Simulation summary

Ba3O8Sb2 (R-3m), +1.2% (0001) biaxial strain by HSE06 → (0001) out-of-plane strain -0.756 %
Mg2O4Pd (Cmmm) by WC → K0 110 GPa
gamma-GeTe (Pnma) by rVV10 (remark: doubtful: a label or description may not fit the structure that was computed; without LO-TO splitting) → top zone-centre optical mode 140 cm^-1 [expt.: GeTe (rhombohedral, R3m): highest zone-centre phonon 122 cm⁻¹ (A1 mode, Raman)]
Zr2CSb (P63/mmc) by PBEsol (remark: without LO-TO splitting) → top zone-centre optical mode 556 cm^-1
cubic perovskite BaO3Zr, +2% strain along [001], no Poisson relaxation by QSGW → calculated VBM–CBM gap 5.5 eV [expt.: unstrained BaO3Zr (perovskite, Pm-3m): band gap 5.0 eV (powder, optical spectroscopy)]
HfTiNbAu (P4mm) by HSEsol → calculated VBM–CBM gap 0.0 eV
ZrNi4Ag (F-43m), +2.4% biaxial strain in the (001) plane by r2SCAN+SOC → calculated VBM–CBM gap 0.0 eV
A15 Nb3Te by LDA → E_f -0.3 eV per atom
AlN3Sc2 (I4/mmm), external pressure of 3 GPa by LDA (remark: doubtful: the gap is so narrow that the bands may be crossed or inverted) → calculated minimum vertical band gap 0.277 eV
Ba2CuNiO4 (C2/m), -2% (001) biaxial strain by PBEsol (remark: without LO-TO splitting) → top zone-centre optical mode 574 cm^-1
Ca4Se3Te (R-3m) by TASK → calculated VBM–CBM gap 2.7 eV
inverse perovskite OSnSr3, -2.4% (001) biaxial strain by r2SCAN+SOC → calculated VBM–CBM gap 0.0 eV